First-principles data

1. NaMnF₄ (001) (#14), 8.4 Å film: PBE magnetic moment 0.67 μB per atom
2. Fe₅Ni (010) (#65), 18.1 Å film: PBE magnetic moment 2.29 μB per atom
3. Na2ReBr6, sheet: HSE06 magnetic moment 0.33 μB per atom
4. FeCo, film, in (110) orientation,, about 10 Å thick: PBEsol magnetic moment 2.22 μB per atom
5. CoPd, film, in (112̄0) orientation,, about 8 Å thick, with Cu for the outermost Pd: PBEsol magnetic moment 0.98 μB per atom
6. TiClF (P63/mmc), (11-20) surface, 6.1 Å film: r²SCAN magnetic moment 0.22 μB per atom
7. B2 iron rhodium (110) (#221), 17.0 Å film: PBE magnetic moment 2.12 μB per atom
8. L12-ordered Fe₃Pt: WC magnetic moment 1.99 μB per atom; vs expt.: saturation moment per atom 2.15 μB
9. CeAsS (100) (#129), 5.9 Å film: r²SCAN magnetic moment 0.16 μB per atom
10. CoCuAl (110) (#216), 9.8 Å film: PBEsol (remark: doubtful: the cells may differ in a second way, such as a distortion that only some of them made, so their differences needn't come from the stated change) magnetic moment 0.31 μB per atom
11. VO₂ (vanadium(IV) oxide), film, in (100) orientation,, about 11 Å thick, with Se for the outermost O: vdW-DF-cx magnetic moment 0.33 μB per atom
12. cubic nickel monoxide: PBE (remark: not the ground state; doubtful) magnetic moment 0.88 μB per atom